{"compound": "silver copper oxide (Ag₃Cu₅O₄)", "space_group": "Cm, no. 8", "method": "PBEsol", "atomic volume [A^3/atom]": 14}
{"compound": "Ba₂Sn₂Se₃Te₃", "space_group": "P6̄m2, no. 187", "method": "PBEsol", "atomic volume [A^3/atom]": 33}
{"compound": "iridium nickel silicide (IrNiSi₂)", "space_group": "Pmc2₁, no. 26", "method": "PBE", "atomic volume [A^3/atom]": 13}
{"compound": "PbHfO3", "space_group": "R3m", "system": "+2% biaxial strain in the (0001) plane", "method": "PBE", "atomic volume [A^3/atom]": 15, "experiment": "unstrained PbHfO3 (Pbam): volume = 14.12 Å³/atom (diffraction)"}
{"compound": "silver aluminate (AgAlO₂)", "space_group": "R3m, no. 160", "method": "MACE-MPA-0 (machine-learned potential)", "atomic volume [A^3/atom]": 11, "experiment": "AgAlO2 (P63/mmc): volume = 11.09 Å³/atom (diffraction)"}
{"compound": "intermetallic Pd₃Au₃Sn₂", "space_group": "Pmm2, no. 25", "method": "r2SCAN", "atomic volume [A^3/atom]": 17}
{"compound": "hafnium ruthenium phosphide (HfRuP)", "space_group": "P6̄2m, no. 189", "system": "(112̄0)-plane biaxial strain: -3%", "method": "PET-MAD-S 1.6 (machine-learned potential)", "atomic volume [A^3/atom]": 14}
{"compound": "LuScSi2O7", "space_group": "C2", "method": "PBEsol", "atomic volume [A^3/atom]": 12}